DFT results

Ca3In2Sb4 in Pnnm; SevenNet-0 (machine-learned potential); shear modulus (Hill average): 8.58 GPa; Young's modulus (Hill average): 23.56 GPa
NbWMo in P3m1, -3% biaxial strain in the (0001) plane; SCAN; volume: 16.0 Å³/atom
HfPd4AuZn2 in R-3m; GGA-PBE; volume: 16.1 Å³/atom
FeCo2NiB4 in Pm, #6, (100) in-plane biaxial strain of -3%; GGA-PBE (remark: doubtful); energy relative to the unstrained cell: 21.98 meV/atom
Ga3Al2N3Bi2 in R3m, #160; WC (remark: doubtful: it includes the strain energy of another functional's geometry); formation energy: -0.28 eV/atom
KNiO2 in I-42d, #122; PET-OMat-S (machine-learned potential); elastic constant C44: 19.29 GPa; Poisson's ratio (Hill average): 0.360; longitudinal speed of sound in a polycrystal: 4.636 km/s; transverse speed of sound in a polycrystal: 2.169 km/s; elastic Debye temperature: 292.8 K
Ga2AlAs3 in P3m1, #156; GGA-PBEsol (remark: without LO-TO splitting); highest zone-center phonon: 363 cm-1
MgZn5Se3Te3 in P3m1, #156; PET-OMat-S (machine-learned potential); formation energy: -0.65 eV/atom
Ba3ZrTi2O9 in P4mm, #99; AM05; calculated band gap: 1.80 eV
WMoSe4 in C2/m, #12, under uniaxial strain of -4.5% in the [010] direction; optB88-vdW (remark: doubtful); electron effective mass: 0.47 m_e
Pb2HfTiO6 in P4/mmm, #123; GGA-PBEsol; volume: 13.1 Å³/atom
GaSbSeTe2, 2D form; HSE03; calculated band gap: 0.36 eV
BaK3 in Fm-3m, #225; GGA-PBE (remark: doubtful); mean Fermi velocity: 4.546 10⁵ m/s
LiRhIn2 in Fm-3m, #225; PET-OMat-S (machine-learned potential); bulk modulus: 86 GPa
cubic zinc-blende aluminum nitride, using the GaN cell parameters; GGA-PBEsol; calculated smallest direct gap: 3.390 eV [observed: AlN (F-43m): smallest direct gap 5.93 eV (film, spectroscopic ellipsometry)]
HoOs2Sn2 in I4/mmm, #139; GGA-PBE; density of states within about 0.2 eV of the Fermi level: 4.240 states/eV per atom; spin polarisation near the Fermi level: -81.29 %; largest spin moment on one atom: 3.521 μB
In3Ga3N4As2 in Cm, +3% biaxial strain in the (001) plane; GGA-PBEsol; density of states within about 0.4 eV of the Fermi level: 0.086 states/eV per atom; mean in-plane stress, positive in tension: 1.569 GPa
InBNAs in P3m1, #156; LDA; density of states within about 0.2 eV of the Fermi level: 0.393 states/eV per atom
LiMnTiO4 in C2/c; r²SCAN; magnetic moment: 0.00 μB/atom
gamma-Nb4N3 in I4/mmm; PET-OMat-S (machine-learned potential); volume: 12.2 Å³/atom
ScTeCl, 2D form, uniaxial strain of +2% parallel to the shortest primitive vector, no Poisson relaxation; r2SCAN+rVV10; ionization potential: 7.22 eV
SrMoO2S in P4/mmm, #123; GGA-PBEsol; volume: 15.3 Å³/atom
WMoS4 in P-6m2, #187; rev-vdW-DF2; calculated band gap: 0.88 eV [observed: WMoS4 (alloy, P63/mmc): band gap 1.4 eV (photoluminescence at ambient conditions)]
InPbSi in P63/mmc; GGA-PBEsol; volume: 23.9 Å³/atom